Calculated properties

At the r2SCAN level, Ga5AlN4As2 in P3m1 shows a lattice constant a of 3.417 Å, a lattice constant c of 17.24 Å, a density of 5.540 g/cm³ and a mean distance to the nearest neighbour of 2.030 Å.

According to r²SCAN+D3(BJ), Pt3Te5Se in R3 has a lattice constant a of 6.915 Å, a lattice constant c of 15.75 Å, a density of 9.948 g/cm³ and a mean distance to the nearest neighbour of 2.641 Å.

According to r2SCAN, AuSb in Fm-3m has a lattice constant a of 5.700 Å, a density of 11.43 g/cm³ and a mean distance to the nearest neighbour of 2.850 Å.

According to r2SCAN, MgPt2In in I4/mmm has a lattice constant a of 4.183 Å, a lattice constant c of 7.537 Å, a density of 13.33 g/cm³, a mean distance to the nearest neighbour of 2.815 Å, a shortest distance from Mg to its first shell of neighbours of 2.815 Å and a longest distance from Mg to its first shell of neighbours of 2.958 Å.

At the r2SCAN level, Ba2Rh2Zn in R-3m (-0.8% biaxial strain in the (0001) plane) shows a lattice constant a of 4.476 Å, a lattice constant c of 28.27 Å, a density of 5.544 g/cm³, a mean distance to the nearest neighbour of 2.655 Å, a shortest distance from Rh to its first shell of neighbours of 2.591 Å and a longest distance from Rh to its first shell of neighbours of 2.752 Å.

At the r2SCAN level, ordered In0.5Al0.5N in Pmc2_1 ((010) in-plane biaxial strain of -2.4%) shows a lattice constant a of 3.215 Å, a lattice constant b of 5.881 Å, a lattice constant c of 5.245 Å, a density of 5.687 g/cm³, a mean distance to the nearest neighbour of 1.937 Å and a shortest distance from In to its first shell of neighbours of 2.117 Å.

According to r2SCAN, Cu4Sn in I4/m ((001) in-plane biaxial strain of +0.8%) has a lattice constant a of 5.993 Å, a lattice constant c of 3.763 Å, a density of 9.162 g/cm³, a mean distance to the nearest neighbour of 2.572 Å, a shortest distance from Sn to its first shell of neighbours of 2.666 Å and a longest distance from Sn to its first shell of neighbours of 2.712 Å.

According to r2SCAN, ordered Cs0.5Rb0.5Te in Pmc2_1 has a lattice constant a of 4.987 Å, a lattice constant b of 6.108 Å, a lattice constant c of 11.41 Å, a density of 4.526 g/cm³ and a mean distance to the nearest neighbour of 3.276 Å.

At the r2SCAN level, Ga2Al2N3As in P3m1 ((0001) in-plane biaxial strain of +3%) shows a lattice constant a of 3.417 Å, a lattice constant c of 10.88 Å, a density of 4.684 g/cm³, a mean distance to the nearest neighbour of 1.999 Å, a shortest distance from As to its first shell of neighbours of 2.300 Å and a longest distance from As to its first shell of neighbours of 2.480 Å.

At the r2SCAN level, Ir3Zn in Cmmm shows a lattice constant a of 5.396 Å, a lattice constant b of 7.676 Å, a lattice constant c of 2.713 Å, a density of 18.97 g/cm³ and a mean distance to the nearest neighbour of 2.698 Å.

At the r2SCAN level, Cd2Pd3Si in R-3m shows a lattice constant a of 5.517 Å, a lattice constant c of 11.23 Å, a density of 9.625 g/cm³, a mean distance to the nearest neighbour of 2.567 Å and a mean distance from Cd to its 16 nearest neighbours of 3.093 Å.

According to r2SCAN, ilmenite-type LiTaO3 in R-3 has a lattice constant a of 5.213 Å, a lattice constant c of 14.24 Å, a density of 7.011 g/cm³ and a mean distance to the nearest neighbour of 1.954 Å. Experiment gives LiTaO3 (R3c) a density of 7450 kg/m³ (single crystal, trigonal 3m).

At the HSE06 level, CsRbS2 in Imm2 shows a lattice constant a of 5.129 Å, a lattice constant b of 7.190 Å, a lattice constant c of 8.855 Å, a density of 2.873 g/cm³ and a mean distance to the nearest neighbour of 2.763 Å.

At the r2SCAN level, TiSi2-type RuAl2 shows a lattice constant a of 4.707 Å, a lattice constant b of 7.979 Å, a lattice constant c of 8.783 Å, a density of 6.244 g/cm³, a mean distance to the nearest neighbour of 2.570 Å and a shortest distance from Ru to its first shell of neighbours of 2.570 Å. Measurements on it find a = 4.716, b = 8.011, c = 8.788 Å (powder, X-ray Rietveld refinement, on the paper's own axes) and a density of 6.206 g/cm³ (X-ray).

According to HSE06, Cs3Bi2Br9 in P-3m1 has a lattice constant a of 8.147 Å, a lattice constant c of 10.02 Å, a density of 4.427 g/cm³, a mean distance to the nearest neighbour of 3.066 Å, a shortest distance from Br to its first shell of neighbours of 2.729 Å and a longest distance from Br to its first shell of neighbours of 3.002 Å. Experimentally, Cs3Bi2Br9 (P-3m1) has a = 7.972, c = 9.867 Å (diffraction) and a density of 4.65 g/cm³.

At the r2SCAN level, Co2TaSi2 in Fmmm shows a lattice constant a of 5.078 Å, a lattice constant b of 5.080 Å, a lattice constant c of 9.651 Å, a density of 9.472 g/cm³, a mean distance to the nearest neighbour of 2.315 Å and a mean distance from Ta to its 16 nearest neighbours of 2.897 Å.